Computed values

- Sr2LaTaO6 in P1: r2SCAN meta-GGA mass per unit volume 6.54 g cm⁻³, energy relative to competing phases 9 meV per atom, atomization energy per atom 6.62 eV/atom
- HfPt6In in Fm-3m, (331) surface plane: r2SCAN meta-GGA γ_surf 2.04 J/m2
- RbSb in P212121: r2SCAN+rVV10 rigidity modulus 6 GPa, elastic modulus 16 GPa
- Y13Co18H24 in P4/mmm: a learned potential, on a structure that the potential relaxed and DFT didn't mean atomic volume of the structure optimised with a machine-learned potential and not with DFT 11.60 A^3/atom, E_f (MLIP energy and geometry, not DFT-relaxed) -0.478 eV/atom, ML-potential decomposition energy (negative if stable, structure relaxed by the potential and not by DFT) 50 meV per atom
- Zn2SnTe4 in Pmn21: G0W0 with spin-orbit coupling theoretical E_gap 1.08 eV
- β-Li3PO4 in Pmn21: r2SCAN meta-GGA average volume per atom 9.6 A^3/atom [experiment: volume = 9.72 Å³/atom (diffraction)]
- GeS2 in P-42c, start: r²SCAN: GW (G₀W₀@r2SCAN) theoretical E_gap 5.05 eV [experiment: GeS2 (amorphous): optical gap = 3.15 eV]
- RbAgNiF6 in F-43m: r2SCAN+U maximum atomic magnetic moment μ_max 1.48 μB, volume magnetization μ0M 0.00 T
- Cs4In4Si4O15 in P1: r2SCANh theoretical E_gap 3.13 eV
- TlLaTe2 in R-3m: HSE06 hybrid DFT theoretical E_gap 1.33 eV
- RhSbO4 in I41md: r2SCANh theoretical E_gap 1.81 eV
- B24C3O2 in Cm: diffusion Monte Carlo on cohesion (with LDA's fixed nodes, against r2SCAN+rVV10) DMC correction to the cohesive energy -0.25 eV/atom